Simulation summary

Ti2SnGeO8 (Cmm2, #35), keeping the Hf2SnGeO8 lattice; PBEsol; mean distance to the nearest neighbour: 1.975 Å; mean distance from the Ti site to its 6 nearest neighbours: 2.019 Å
Ba2FeTaO6 (P4/mmm, #123); revTPSS (remark: not the ground state; doubtful: it includes the strain energy of another functional's geometry); formation energy: -2.61 eV/atom
Sn2CO2, 2D form, +1.5% in-plane biaxial strain; PBEsol (remark: without LO-TO splitting); highest zone-center phonon frequency: 662 cm-1
MoSSe (P63mc, #186); PBE0@PBE; calculated smallest direct gap: 2.782 eV
ZrPdCo2Si4 (Pm), at 8 GPa; PBE; volume: 13.4 Å³/atom
MgGeSi2P4 (I-4, #82); MACE-MPA-0 (machine-learned potential); volume: 21.5 Å³/atom
WMoN2 (P63/mmc, #194), +1% [1-100] uniaxial strain; PBEsol; lattice constant a: 2.848 Å; lattice constant c: 11.39 Å; density: 12.86 g/cm³; mean distance to the nearest neighbour: 2.157 Å; shortest distance from W to its first shell of neighbours: 2.195 Å; longest distance from W to its first shell of neighbours: 2.197 Å
InVSe4 (Pmn21), -0.8% biaxial strain in the (001) plane; LDA (remark: doubtful: the average over energy may be far from the value at the Fermi level itself, and can even change the other way); density of states within about 0.4 eV of the Fermi level: 0.558 states/eV per atom
tetragonal PdO; PBEsol (remark: doubtful; without LO-TO splitting); highest zone-center phonon frequency: 603 cm-1; vs measured: highest zone-centre phonon = 651 cm⁻¹ (single crystal, polarized Raman scattering)
ZrTi5N6 (C2/m, #12), ε_biax = +2% in the (001) plane, all other strains zero; r2SCAN; density of states within about 0.4 eV of the Fermi level: 0.438 states/eV per atom; energy relative to the unstrained cell: 15.30 meV/atom; mean in-plane stress, positive in tension: 12.16 GPa
Cr3GaB4 (Pmmm, #47), +3.6% biaxial strain parallel to (001); PBE; density of states within about 0.2 eV of the Fermi level: 0.612 states/eV per atom
GeSi2N4 (Pm), at 1.5 GPa; LDA; hole mass (harmonic mean over directions): 1.090 m_e
Hf2Se3Te (P-3m1, #164), 12% unlike-species pairs, P-3m1 ordering; PBE+D3(BJ); formation energy: -1.20 eV/atom
SnBiSbSe4 (R3m, #160); r2SCAN+rVV10; lattice constant a: 4.085 Å; lattice constant c: 38.80 Å; density: 6.800 g/cm³; mean distance to the nearest neighbour: 2.832 Å
MgHfTa2O8 (C2, #5), +0.5% [001] uniaxial strain; PBE; longest distance from Mg to its first shell of neighbours: 2.275 Å; mean transverse strain: -0.175 %
SnZnO2 (P3m1, #156); SevenNet-0 (machine-learned potential); elastic constant C11: 81.06 GPa; elastic constant C12: 34.28 GPa; elastic constant C13: 0.84 GPa; elastic constant C33: 40.06 GPa; elastic constant C44: -27.05 GPa